How well do first-principles methods describe NaInBr4 (P212121)?

Volume. Calculations give 31.33 Å³/atom with r2SCAN+rVV10 and 33.27 Å³/atom with DFT-r2SCAN. In the lab it is 32.80 Å³/atom (diffraction).